Li2AgCl3 [Immm] was studied in MACE-MPA-0+D3(BJ) (machine-learned potential), where its G$_{VRH}$ equals 17.60 GPa, its aggregate Young's modulus Y (VRH) equals 46.31 GPa, its Poisson's ratio (Hill) equals 0.316, its longitudinal wave speed c$_L$ in a polycrystal equals 4.336 km s⁻¹, its transverse acoustic velocity v$_T$ in polycrystalline form equals 2.251 km s⁻¹ and its Debye temperature from elastic wave velocities equals 285.3 K.
Within MACE-MPA-0 (machine-learned potential), La$_2$ScGaO$_6$ [P2$_1$/c, no. 14] is found to have a G$_{VRH}$ of 74.31 GPa and an aggregate Young's modulus Y (VRH) of 192.9 GPa.
quaternary Heusler VMnCoAl [F$\bar{4}$3m, no. 216] was studied in SevenNet-0 (machine-learned potential), where its G$_{VRH}$ equals 25.52 GPa, its aggregate Young's modulus Y (VRH) equals 72.91 GPa, its elastic modulus C$_{11}$ equals 226.3 GPa, its elastic modulus C$_{12}$ equals 142.8 GPa, its elastic modulus C$_{44}$ equals 18.15 GPa and its Poisson's ratio (Hill) equals 0.429.
Within r2SCAN, Ga$_2$PAs [Pmn2$_1$, no. 31] is found to have a G$_{VRH}$ of 52.96 GPa, an aggregate Young's modulus Y (VRH) of 130.4 GPa, a Poisson's ratio (Hill) of 0.231, a theoretical Vickers hardness (H$_v$, empirical model) of 7.997 GPa and a longitudinal wave speed c$_L$ in a polycrystal of 5.645 km s⁻¹.
Within r2SCAN, SnSi$_7$ [P$\bar{4}$3m, no. 215] is found to have a G$_{VRH}$ of 59.51 GPa, an aggregate Young's modulus Y (VRH) of 145.2 GPa, an elastic modulus C$_{11}$ of 147.4 GPa, an elastic modulus C$_{12}$ of 55.79 GPa and an elastic modulus C$_{44}$ of 70.88 GPa.
Within MACE-MPA-0 (machine-learned potential), Bi$_4$AsO$_4$I [C2/m, no. 12] is found to have a G$_{VRH}$ of 26.25 GPa and an aggregate Young's modulus Y (VRH) of 65.50 GPa.
zinc-blende BSb was studied in MACE-MPA-0+D3(BJ) (machine-learned potential), where its G$_{VRH}$ equals 56.65 GPa, its aggregate Young's modulus Y (VRH) equals 149.8 GPa, its elastic modulus C$_{11}$ equals 194.2 GPa, its elastic modulus C$_{12}$ equals 113.0 GPa, its elastic modulus C$_{44}$ equals 70.86 GPa and its Poisson's ratio (Hill) equals 0.322.
Within PBE, MgCd$_2$S$_3$ [P6$_3$mc, no. 186] is found to have a G$_{VRH}$ of 17.73 GPa, an aggregate Young's modulus Y (VRH) of 47.96 GPa, an elastic modulus C$_{11}$ of 79.47 GPa, an elastic modulus C$_{12}$ of 44.97 GPa and an elastic modulus C$_{13}$ of 38.20 GPa.
Sr$_2$TiMnO$_6$ [P4/mmm, no. 123] was studied in PET-OMat-S (machine-learned potential) (remark: not the ground state), where its G$_{VRH}$ equals 102.4 GPa, its aggregate Young's modulus Y (VRH) equals 249.0 GPa, its elastic modulus C$_{11}$ equals 268.9 GPa, its elastic modulus C$_{12}$ equals 79.20 GPa, its elastic modulus C$_{13}$ equals 80.85 GPa and its elastic modulus C$_{33}$ equals 298.4 GPa.
Within PBE, NaYF$_4$ [R$\bar{3}$m, no. 166] is found to have a G$_{VRH}$ of 28.59 GPa, an aggregate Young's modulus Y (VRH) of 71.93 GPa, an elastic modulus C$_{11}$ of 118.8 GPa, an elastic modulus C$_{12}$ of 42.91 GPa and an elastic modulus C$_{13}$ of 23.25 GPa.
Within SevenNet-l3i5 (machine-learned potential), MgHg$_3$ZnTe$_5$ [Cm, no. 8] is found to have a G$_{VRH}$ of 13.29 GPa, an aggregate Young's modulus Y (VRH) of 35.48 GPa, a Poisson's ratio (Hill) of 0.334, a longitudinal wave speed c$_L$ in a polycrystal of 2.907 km s⁻¹, a transverse acoustic velocity v$_T$ in polycrystalline form of 1.450 km s⁻¹ and a Debye temperature from elastic wave velocities of 148.2 K.
Na3Li2Cl5 [C2/m] was studied in AM05, where its G$_{VRH}$ equals 15.95 GPa, its aggregate Young's modulus Y (VRH) equals 39.41 GPa, its Poisson's ratio (Hill) equals 0.235, its longitudinal wave speed c$_L$ in a polycrystal equals 4.692 km s⁻¹ and its transverse acoustic velocity v$_T$ in polycrystalline form equals 2.762 km s⁻¹.
C40 CrSi$_2$ was studied in PBEsol, where its G$_{VRH}$ equals 167.4 GPa, its aggregate Young's modulus Y (VRH) equals 397.3 GPa, its elastic modulus C$_{11}$ equals 434.9 GPa, its elastic modulus C$_{12}$ equals 73.26 GPa and its elastic modulus C$_{13}$ equals 111.8 GPa. In experiments on it, the shear modulus is 147 GPa, the Young's modulus is 354.6 GPa (single crystal), the C11 is 372.2 GPa (single crystal), the C12 is 45.3 GPa (single crystal) and the C13 is 82.6 GPa (single crystal).
InGaPSb [R3m, no. 160] (at a pressure of 3 GPa) was studied in optB88-vdW, where its G$_{VRH}$ equals 29.46 GPa, its aggregate Young's modulus Y (VRH) equals 76.67 GPa, its elastic modulus C$_{11}$ equals 110.7 GPa, its elastic modulus C$_{12}$ equals 45.08 GPa, its elastic modulus C$_{13}$ equals 37.13 GPa and its elastic modulus C$_{33}$ equals 119.1 GPa.
Within PET-OMAD-S (machine-learned potential), ZrVN$_2$ [P$\bar{6}$m2, no. 187] is found to have a G$_{VRH}$ of 84.05 GPa, an aggregate Young's modulus Y (VRH) of 224.1 GPa, a Poisson's ratio (Hill) of 0.333, a longitudinal wave speed c$_L$ in a polycrystal of 7.561 km s⁻¹, a transverse acoustic velocity v$_T$ in polycrystalline form of 3.781 km s⁻¹ and a Debye temperature from elastic wave velocities of 551.3 K.
In2GaAlSb4 [P-42m] was studied in AM05, where its G$_{VRH}$ equals 24.06 GPa, its aggregate Young's modulus Y (VRH) equals 60.22 GPa, its elastic modulus C$_{11}$ equals 63.86 GPa, its elastic modulus C$_{12}$ equals 31.49 GPa, its elastic modulus C$_{13}$ equals 27.86 GPa and its elastic modulus C$_{33}$ equals 61.96 GPa.